[MACE-MPA-0 (machine-learned potential)] CSi9 (I-4m2): ΔHf = 0.15 eV/atom
[PBEsol] iron boride (FeB) (Pnma), +2% biaxial strain in the (010) plane, other dimensions held: average nearest-neighbor distance = 1.970 angstrom, shortest Fe–neighbor distance in the first coordination shell = 2.141 angstrom, distance from Fe to its farthest first-shell neighbor = 2.169 angstrom
[SevenNet-0 (machine-learned potential)] Ni3Cu3Sn2 intermetallic (Pmm2) (remark: without LO-TO splitting): highest phonon wavenumber at q = 0 (without LO–TO splitting) = 216 cm^-1
[PBEsol] lead tin selenide (PbSn4Se5) (I4/mmm), +2.25% uniaxial strain along [100]: cell length c = 29.88 angstrom, ρ_calc = 6.658 g/cm3, distance from Se to its farthest first-shell neighbor = 3.047 angstrom, strain averaged over the two transverse directions = -0.816 %
[optB88-vdW] LaAgKCsCl6 (F-43m): hole effective mass mh* harmonically averaged over directions = 0.858 m0
[PBE+D3(BJ)] TaMoS2Se2 (P-6m2), +3% biaxial strain in the (0001) plane: V/N = 20.2 A^3/atom
[PBEsol] Al2In2N3As (Cm), -1.2% uniaxial strain along [010]: a = 11.30 angstrom, lattice parameter b = 3.478 angstrom, cell length c = 6.254 angstrom, ρ_calc = 5.464 g/cm3, average nearest-neighbor distance = 2.026 angstrom, shortest Al–neighbor distance in the first coordination shell = 1.872 angstrom
[revPBE] B2 YMg: V/N = 28.2 A^3/atom; vs lab value: volume = 27.37 Å³/atom (diffraction)
[PBEsol] WSiC2 (P3m1), -1.5% uniaxial strain along [11-20]: V/N = 11.4 A^3/atom
[LDA] sodium rubidium hydride (NaRb3H4) (Pmmm): GH = 8.77 GPa, aggregate Young's modulus Y (VRH) = 22.11 GPa, polycrystalline Poisson's ratio ν (Hill average) = 0.260, longitudinal wave speed cL in a polycrystal = 3.170 km s⁻¹, polycrystalline transverse sound velocity = 1.804 km s⁻¹
[MACE-MPA-0 (machine-learned potential)] ZrNbO4 (P21/m), at 6 GPa: V/N = 11.0 A^3/atom
[PBE] indium gallium aluminum nitride (In2GaAlN4) (I-4), +3% biaxial strain in the (001) plane: calculated direct gap Eg,dir = 0.785 eV